Computed values

Measurements on unstrained Ga2Pt (Fm-3m) find a volume of 17.21 Å³/atom (diffraction). When fluorite-type Ga2Pt (space group Fm-3m) (-0.8% biaxial strain in the (001) plane) is calculated with DFT (LDA), the volume is 16.8 Å³/atom.
When Sn2TiO6 (space group C2) is calculated with MACE-MPA-0 (machine-learned potential), the volume is 13.2 Å³/atom.
When a sheet of ScSbSe2Te is calculated with optB86b-vdW (remark: doubtful), the ionization energy is 6.18 eV.
When chromium monoantimonide (space group P63/mmc) (on the lattice of TiSb) is calculated with DFT-PBE, the lowest optical phonon at the zone centre (negative if imaginary) is 112.2 cm⁻¹.
When Li3Bi (space group P63/mmc) (+0.8% uniaxial strain along [11-20]) is calculated with GW (G₀W₀@PBE), the calculated smallest direct gap is 1.467 eV.
As measured, MoBaO3 (Pm-3m) has a density of 7.08 g/cm³ (cubic perovskite, theoretical density) and a = 4.04 Å (cubic perovskite). We ran DFT-PBEsol on cubic perovskite MoBaO3 (space group Pm-3m) and found that its density is 7.174 g/cm³, its mean distance to the nearest neighbour is 2.178 Å, its lattice constant a is 4.023 Å and its mean distance from the Mo site to its 6 nearest neighbours is 2.011 Å.
When CdI2-type hafnium(IV) selenide (-1.5% biaxial strain in the (0001) plane) is calculated with r2SCAN+rVV10, the energy relative to the unstrained cell is 5.620 meV/atom and the mean in-plane stress, positive in tension is -2.375 GPa.
We ran DFT-PBEsol on SrBiO2I (space group Cmcm) (-1.5% uniaxial strain along [100], other dimensions held) (remark: without LO-TO splitting) and found that its highest zone-center phonon frequency is 525 cm-1.